Calculated properties

r2SCAN gives the (010) surface of HfTi2CrC4 (#12) (7.7 Å slab) a surface energy of 3.23 J m⁻². r2SCAN gives neutral Cd on the Cl site in TlCdCrCl6 (#149) (simulation box of 27 atoms) a net magnetic moment of the simulation cell (spin only) of 10 μB and a maximum site-projected spin moment of 3.507 μB. MVS predicts that Ga substituting for Zn (site 3 of 3) in Zn3PBrI2 (#6) (sublattice concentration 1/12) has a net magnetic moment of the simulation cell (spin only) of 0.999 μB and a maximum site-projected spin moment of 0.307 μB. rev-vdW-DF2 gives a neutral vacant Sc site in ScRuGa (#189) (simulation box of 27 atoms) a density of electronic states g(E) within roughly 0.4 eV on either side of the Fermi level of 0.586 states/eV per atom. PBEsol predicts that InAlGa3BP6 (#8) has a theoretical bandgap energy of 0.59 eV. PBEsol predicts that Y6AsSe5 (#12) has a Debye temperature (elastic) of 301.4 K. r2SCAN predicts that Sn6SiO8 (#216) has a lattice parameter a of 10.36 Å. PBEsol gives Ag5Cu3 (#107) a ΔH_f of 0.07 eV per atom. r2SCAN predicts that Pd8SnSb2 (#12) has a lattice parameter a of 14.78 Å, a cell parameter along the b axis of 4.159 Å, a lattice parameter c of 6.422 Å, a density of 10.92 g/cc, a ⟨d_NN⟩ of 2.651 Å and a lattice angle β of the conventional cell of 110.7 deg. HSE06 predicts that Se substituting for O (site 2 of 2) in fergusonite LaNbO4 (C2/c) (1 in 16) has a theoretical widest band gap in the vicinity of the Fermi level of 3.446 eV and a theoretical E_gap (HOMO-LUMO) of 3.446 eV. Measurements on LaNbO4 (C2/c) find an optical gap of 4.35 eV (from a fit that allows for excitons, at an unstated temperature, by diffuse reflectance, on a powder). GW (G0W0 from r²SCAN) predicts that Sb substituting for Mg in MgZn2S2Se (Imm2) (1 in 9) has a theoretical E_gap (HOMO-LUMO) of 1.136 eV. r2SCAN predicts that the (11-20) surface of Ta3TiC2Sn2 (#156) (8.0 Å slab) has a work function Φ of 4.04 eV. BEEF-vdW predicts that the (111) surface of Rh3Ga (Pm-3m) (13.1 Å film) has a density of electronic states g(E) within roughly 0.2 eV on either side of the Fermi level of 1.283 states/eV per atom. AM05 predicts that the (100) surface of LaTi2Rh2 (#139) (6.4 Å slab) has a work function Φ of 3.03 eV. optB88-vdW gives a two-dimensional crystal of SnPt2Se6 (#162) (1L) an EA of 4.47 eV. HSEsol gives SiBiTe3 (#162) a theoretical bandgap energy of 1.24 eV. In the lab, SiBiTe3 (R-3) shows a band gap of 0.25 eV (infrared absorption edge).